SevenNet-0 (machine-learned potential) predicts that Ag4BaMg2 in I4/mmm, tetragonal (remark: without LO-TO splitting) has a highest zone-center phonon frequency of 280 cm-1.

rVV10 gives C5H4N2O2 in P21/m (at 1 GPa) a lowest optical phonon at the zone centre (negative if imaginary) of 49.43 cm⁻¹.

LDA gives tetragonal cesium perrhenate in I41/amd, tetragonal a calculated smallest direct gap of 4.338 eV.

PBEsol gives CO2 (carbon dioxide) in Pnma, orthorhombic a mean electron effective mass of 0.84 m_e.

r2SCAN predicts that GaIrRhSc3 in I4/mmm, tetragonal (lattice parameters set to Sc3IrRhSn values) has a density of states within about 0.4 eV of the Fermi level of 0.448 states/eV per atom.

mBEEF predicts that Co3NiZr2 in R-3m, rhombohedral ((10-10) biaxial strain, ε = +0.75%) has a density of states within about 0.2 eV of the Fermi level of 1.237 states/eV per atom.

WC gives Ni3Pt5 in Cmmm, orthorhombic (ferromagnetic) a net magnetic moment of 0.33 μB/atom.

PBEsol predicts that Co3Cr in I4/mmm, tetragonal ((001) biaxial strain, ε = -1%) (remark: doubtful) has a density of states within about 0.2 eV of the Fermi level of 1.256 states/eV per atom, a mean Fermi velocity of 2.455 10⁵ m/s, a spin polarisation near the Fermi level of -19.49 %, a largest spin moment on one atom of 0.923 μB, an energy relative to the unstrained cell of 2.641 meV/atom and a mean in-plane stress, positive in tension of -4.028 GPa.

LDA gives F2O2Pd in P-1, triclinic (remark: doubtful: it relaxed to a cell whose proportions differ from the given one's by over 8%) a hole mass (harmonic mean over directions) of 2.854 m_e.

PBEsol predicts that cubic zirconium carbide has a density of states within about 0.2 eV of the Fermi level of 0.153 states/eV per atom, a mean Fermi velocity of 5.578 10⁵ m/s, a shear modulus (Hill average) of 171.5 GPa, a Young's modulus (Hill average) of 414.3 GPa, an elastic constant C11 of 499.5 GPa and an elastic constant C12 of 105.2 GPa. When it is measured, the shear modulus is 170 GPa (single crystal), the Young's modulus is 410 GPa (cubic), the C11 is 472 GPa (cubic, single crystal, 298 K) and the C12 is 100 GPa (roughly, at room temperature, from phonon dispersion curves).

LDA gives 2H-PbI2 in P-3m1 a calculated band gap of 1.89 eV. Measurements on it find a band gap of 2.3 eV (hexagonal, 300 K, direct).

PBEsol gives BMg2Pt4 in Cmmm, orthorhombic (at 9 gigapascals) a calculated band gap of 0.00 eV.

HSE06 gives ordered Sn0.8Ge0.2Te in I4/mmm, tetragonal (+3% strain along [001], no Poisson relaxation) a calculated smallest direct gap of 0.341 eV.

optB86b-vdW gives D023 MnPd3 in I4/mmm, tetragonal (remark: not the ground state; doubtful: it includes the strain energy of another functional's geometry) a formation energy of -0.17 eV/atom.

r2SCAN gives Co2Hf4NiPt in Pm, monoclinic (at 5 gigapascals) a density of states within about 0.2 eV of the Fermi level of 0.651 states/eV per atom.

PET-OMat-S (machine-learned potential) gives CrRh2Pb in I4/mmm (-1% biaxial strain in the (001) plane) an energy relative to the unstrained cell of 1.373 meV/atom and a mean in-plane stress, positive in tension of -1.373 GPa.